Computed values

crystal; space group; theory; remark; result; observed
Cd5HgS5Se; Cm; DFT (LDA); doubtful: it includes the strain energy of another functional's geometry; enthalpy of formation -0.57 eV per atom; -
Pd3Ni2Co; R32, rhombohedral; DFT-r2SCAN; -; "density of states N(E) averaged over approximately EF ± 0.2 eV 1.265 states/eV per atom; spin polarization near EF -80.01 %; largest local magnetic moment (spin contribution) 2.216 μ_B"; -
RbErS2; R-3m; MACE-MPA-0+D3(BJ) (machine-learned potential); -; atomic volume 26.2 Å³ per atom; volume 26.67 Å³/atom (293 K, diffraction)
CaMnAsH; P4/nmm; DFT-HSE06; -; computed E_gap 0.00 eV; -